formula; symmetry; system; lab value; theory; remark; net spin moment [μB/atom]
YV2Fe4Si6; Cmcm; -; -; GGA-PBE; -; 0.0
LuNi4B; P6/mmm; -; -; GGA-PBE; -; 0.0
cubic bismuth iron fluoride (BiFe3F12); Im-3m; -; -; PBE+U; -; 0.3
rhombohedral manganese oxide (MnO); R-3m; uniaxial [11-20] strain of +2%; -; GGA-PBE; -; 0.0
SbVSe4; -; sheet, +1.6% uniaxial strain in its plane, at right angles to a shortest lattice vector, other dimensions held; -; HSEsol; -; 0.3
rhombohedral Pd-Ni compound PdNi3; R-3m; AFM, alternating (11-20) planes; Ni0.75Pd0.25 (alloy, Fm-3m): saturation moment per atom = 0.59 μB; GGA-PBE; -; 0.0
tetragonal Ti-Mn-Fe compound Ti2MnFe; P4/mmm; -; -; LDA (VWN); -; 0.1
Sc2RuFeO6; C2/m; -; -; r²SCAN; -; 0.6
orthorhombic niobium vanadium nitride (Nb2VN3); Immm; external pressure of 3 GPa; -; WC; -; 0.1
monoclinic barium bismuth vanadium oxide (Ba2BiVO6); Pm; -; -; HSE; -; 0.1
rhombohedral Fe-Co-Ni compound Fe2Co2Ni; R3m; uniaxial strain ∥ [11-20]: +1.5%, transverse dimensions constant; -; GGA-PBEsol; -; 1.8
MnPd; R-3m; -; -; PW91; not the ground state; 2.2
hexagonal Mn-Zn compound MnZn3; P-6m2; -; -; GGA-PBEsol; not the ground state; 0.5
Ba2SrMn3O9; P63/mmc; -; -; PBE+U; -; 0.0
fcc Ni; -; -; saturation moment per atom = 0.6 μB (bulk value); GGA-PBE; -; 0.7
CoPtPdNi; Pm; +1% biaxial strain in the (001) plane, other dimensions held; -; GGA-PBEsol; -; 0.8
orthorhombic magnesium vanadium oxide (MgV2O4); Imma; strained +4.5% in shear between [100] and [001]; -; GGA-PBE; -; 0.6
monoclinic silver titanium vanadium oxide (AgTiV2O6); Cm; -; -; rev-vdW-DF2; -; 0.3
trigonal cobalt zinc oxide (CoZnO2); P3m1; AFM, alternating (10-10) planes; -; GGA-PBE; -; 0.0
ilmenite-type MnSnO3; R-3; uniaxial [1-100] strain of +1.5%; -; DFT-LDA; -; 0.0
tetragonal Ni-Mn compound NiMn; P4/mmm; -; -; revPBE; -; 0.0
hexagonal rubidium beryllium nickel fluoride (RbBe3NiF9); P-6c2; -; -; PBE+U; -; 0.1
tetragonal tantalum vanadium sulfide (Ta3VS10); P4mm; external pressure of 2 GPa; -; GGA-PBE; -; 0.0
NaFeNb2O6; P4/mmm; -; -; GGA-PBEsol; -; 0.3